Q: What does rev-vdW-DF2 give for monoclinic Au₂GeO₃ (P2₁/m, No. 11)?
A: The mean atomic volume is 14.2 Å^3/atom.

Task: estimate the DFT (PBEsol) result for Ba2TaO4 (I4/mmm) (+0.8% uniaxial strain along [001]).
Answer: mean atomic volume 15.7 Å^3/atom

Task: estimate the hybrid DFT (HSE06) result for HgS (R3m).
Answer: mean atomic volume 26.1 Å^3/atom
Experiment gives HgS (F-43m) a volume of 25.05 Å³/atom (diffraction).

Q: What does DFT (PBEsol) give for monoclinic NiSi₄Ti₂Zr (Pm, No. 6) (under biaxial strain of -1.2% in the (001) plane)?
A: The mean atomic volume is 15.0 Å^3/atom.

Task: estimate the PET-OMat-S (machine-learned potential) result for tetragonal AgMg₂Zr (I4/mmm, No. 139).
Answer: mean atomic volume 20.6 Å^3/atom

Q: What does hybrid DFT (HSE06) give for Zr4MoGe3 (I4/mcm)?
A: The mean atomic volume is 18.3 Å^3/atom.

Task: estimate the PET-OMAD-S (machine-learned potential) result for tetragonal Pd₈Rh (I4/mmm, No. 139) (under biaxial strain of +0.75% in the (001) plane).
Answer: mean atomic volume 14.5 Å^3/atom

Task: estimate the DFT (r2SCAN) result for Y8C2BiPb3 (Amm2) (+1.6% biaxial strain in the (001) plane).
Answer: mean atomic volume 27.3 Å^3/atom

Task: estimate the hybrid DFT (HSE06) result for Fr3RbBrCl3 (Amm2).
Answer: mean atomic volume 45.4 Å^3/atom

Q: What does DFT (PBEsol) give for ZnO2 (Pa-3) (-3% uniaxial strain along [111])?
A: The mean atomic volume is 9.6 Å^3/atom.

Task: estimate the DFT (r2SCAN) result for orthorhombic Ba₂MgZn (Imm2, No. 44).
Answer: mean atomic volume 36.3 Å^3/atom

Task: estimate the rVV10 result for orthorhombic C₄H₁₂Ge (Pnma, No. 62).
Answer: mean atomic volume 9.2 Å^3/atom